Simulation summary

Task: estimate the GW (G0W0@r²SCAN) result for Ca2V2O7 (space group #12).
Answer: calculated band gap 5.57 eV
As measured, Ca2V2O7 (P-1) has a band gap of 2.67 eV (powder, UV-visible absorption edge).

Task: estimate the r2SCAN result for Y4GaSbN (space group Cmcm).
Answer: field gradient Vzz (Ga) -2.55 ×10²¹ V/m², field gradient's asymmetry (Ga) 0.07, quadrupole coupling size (Ga) 10.6 MHz, highest NQR line (Ga) 5.28 MHz, field gradient Vzz (Sb) -7.35 ×10²¹ V/m² and field gradient's asymmetry (Sb) 0.29

Q: What does r2SCAN give for La2Rh4GeSi3 (space group #115)?
A: The electrons per atom (filled shells, Ge 4s) is 1.3, the band centre from the Fermi level (filled shells, Ge 4s) is -9.14 eV, the electrons per atom (filled shells, Ge 4p) is 2.7, the band centre from the Fermi level (filled shells, Ge 4p) is -3.55 eV, the electrons per atom (filled shells, Si 3p) is 2.7 and the band centre from the Fermi level (filled shells, Si 3p) is -3.54 eV.

Task: estimate the r2SCAN result for BaY3Ru (space group #51).
Answer: mean Bader charge (Ba) 0.63 e, mean Bader charge (Y) 0.69 e and mean Bader charge (Ru) -2.68 e